Computed values

DFT-PBE run on Heusler Co2MnGa (Fm-3m, #225) finished: ΔEf = -0.21 eV per atom; vs measured: formation enthalpy = -120 kJ/mol (powder, 298 K, high-temperature direct synthesis calorimetry)
DFT-PBE run on FeCo3B (Cmcm) finished: ΔEf = -0.12 eV per atom
r2SCAN+U run on CoGa2F9 (C2/m, #12) finished: ΔEf = -2.62 eV per atom
DFT-r2SCAN run on CaMoN2 (R3m, #160) finished: ΔEf = -1.01 eV per atom
DFT-r2SCAN run on NaAlS2 (P43212) finished: ΔEf = -1.41 eV per atom
DFT (LDA) run on Ba2SrSnN (R-3m) finished: ΔEf = -0.77 eV per atom
DFT-r2SCAN run on Mn2N (P4/mmm, #123) finished: ΔEf = -0.48 eV per atom
DFT-r2SCAN run on CaAlSi (Pnma, #62) finished: ΔEf = -0.40 eV per atom
DFT-HSE06 run on NaLi5F6 (P-3m1, #164) finished: ΔEf = -3.00 eV per atom
DFT-PBE run on NpRh2Si2 (Fmmm, #69) finished: ΔEf = -0.62 eV per atom
DFT-r2SCAN run on RbTaN2 (R-3m, #166) finished: ΔEf = -0.91 eV per atom
rev-vdW-DF2 run on BiSbTe3 (R3m, #160) finished: ΔEf = -0.16 eV per atom